Simulation summary

At the DFT (PBEsol) level, Eu2AuZn2Sb3 (P63/mmc) (at 0.5 GPa) shows an atomic volume of 25.1 Å^3/atom.

According to EAM (force field), Co3Ni7 (Amm2) has an atomic volume of 11.6 Å^3/atom.

According to vdW-DF2, Hf3Fe4In (R-3m) has an atomic volume of 16.2 Å^3/atom.

At the CHGNet 0.3.0 (machine-learned potential) level, Ruddlesden–Popper Sr4Cr3O10 (+0.8% biaxial strain in the (001) plane) (remark: not the ground state) shows an atomic volume of 12.6 Å^3/atom.

At the PET-MAD-S 1.6 (machine-learned potential) level, BeAg2F4 (I-42m) shows an atomic volume of 13.6 Å^3/atom.

According to DFT (PBEsol), Rb2BaIrO4 (P-4m2, tetragonal) has an atomic volume of 18.4 Å^3/atom.

At the HSE12s level, NiAs-type AlAs shows an atomic volume of 17.8 Å^3/atom. Measurements on AlAs (F-43m) find a volume of 22.67 Å³/atom (diffraction).

At the DFT (PBEsol) level, MnCrB4 (P6/mmm) shows an atomic volume of 7.4 Å^3/atom.